Calculated properties

Task: estimate the HISS result for Pb2SeTe (P4/nmm) (under biaxial strain of +2.4% in the (001) plane, other dimensions fixed).
Answer: calculated band gap 1.04 eV
Measurements on unstrained PbSe0.5Te0.5 (alloy, Fm-3m) find a band gap of 0.3 eV (300 K, optical gap).

Q: What does revPBE0 give for Sn2As2Te5 (P-3m1) (under biaxial strain of +2% in the (0001) plane) (remark: doubtful)?
A: The calculated band gap is 0.74 eV.

Q: What does HSE06+D3(BJ) give for Sn2O3 (C2/m) (+2% biaxial strain in the (001) plane, other dimensions held)?
A: The calculated band gap is 1.97 eV.

Q: What does HSEsol give for Lu4SnN2S (P-6m2) (cell parameters taken from Sc4SnN2S)?
A: The calculated band gap is 0.00 eV.

Q: What does HSE06 give for famatinite Cu3SbS4 (under biaxial strain of +0.8% in the (100) plane) (remark: doubtful)?
A: The calculated band gap is 0.78 eV.
When unstrained Cu3SbS4 (famatinite, I-42m) is measured, the band gap is 0.74 eV (298 K).

Q: What does HSE06+D3 give for TeS2 (R-3m) (under biaxial strain of -3% in the (0001) plane, other dimensions fixed)?
A: The calculated band gap is 1.00 eV.

Q: What does PBE0+SOC give for CsSrBi (P4/nmm)?
A: The calculated band gap is 1.54 eV.

Q: What does HSE06 give for MgCd2HgTe4 (P-42m) (P = 2 GPa)?
A: The calculated band gap is 1.57 eV.